First-principles data

CrBr3, sheet by HSEsol => maximum local spin moment 3.071 μ_B
MgCr2S4 (Fd-3m), on the lattice of CdCr2S4 by LAK => maximum local spin moment 3.075 μ_B
VTiO4 (P21/c), (001)-plane biaxial strain: +0.5% by r2SCAN => maximum local spin moment 0.985 μ_B
AlNiF5 (C2/m), +1.6% biaxial strain in (001), no Poisson relaxation by r2SCAN => maximum local spin moment 1.804 μ_B
VTl2CS (P-6m2), opposite spins on successive (10-10) layers by LDA (remark: doubtful) => maximum local spin moment 0.000 μ_B
Li3SbNi2O6 (C2/c) by PBE => maximum local spin moment 1.534 μ_B, relative energy taking the C2/m atomic ordering with 67% unlike-species pairs as zero 85.56 meV atom⁻¹; vs experimental value: Li3SbNi2O6 (C2/m): ordered moment 1.62 μB (for Ni, at a low temperature, by neutron diffraction, on a powder)
Cr3V7Si6 (P-62m) by PBE => maximum local spin moment 1.800 μ_B
Al2MoKF6 (Fm-3m), with the lattice vectors of KMoTl2F6 by LDA => maximum local spin moment 2.362 μ_B